First-principles data

At the r2SCAN+D3(BJ)-ATM level, C2H6IBi [Pbca, orthorhombic] shows a cell volume per atom of 15.2 Å³ per atom.
At the PBEsol level, FeCoPt5 [R3m] (+1.5% uniaxial strain along [0001]) shows a cell volume per atom of 14.2 Å³ per atom.
According to SevenNet-l3i5 (machine-learned potential), Cu1 La2 Li1 O2 S2 [P-4m2, tetragonal] has a cell volume per atom of 17.2 Å³ per atom.
According to TM, Ru1 Si1 [Fm-3m, cubic] has a cell volume per atom of 14.2 Å³ per atom.
At the PBEsol level, Ni3PtCu3 [R3m] shows a cell volume per atom of 11.7 Å³ per atom.
At the LDA level, Ag2 S3 [R-3m, rhombohedral] (at 7.5 GPa) shows a cell volume per atom of 15.9 Å³ per atom.
At the rVV10 level, C4H5BrN2O [P-1] (-1% biaxial strain in the (001) plane) shows a cell volume per atom of 10.7 Å³ per atom. Measurements on unstrained C4H5BrN2O (P-1) find a volume of 11.53 Å³/atom (293 K, diffraction).
At the HSE06 level, In1 N6 Sc2 Y3 [Pmm2, orthorhombic] shows a cell volume per atom of 13.1 Å³ per atom.